{"compound": "gamma′-GaSe", "space_group": "R-3m, rhombohedral", "method": "r²SCAN+D3(BJ)", "average volume per atom [A^3/atom]": 25, "experiment": "GaSe (P63/mmc): volume = 24.13 Å³/atom (diffraction)"}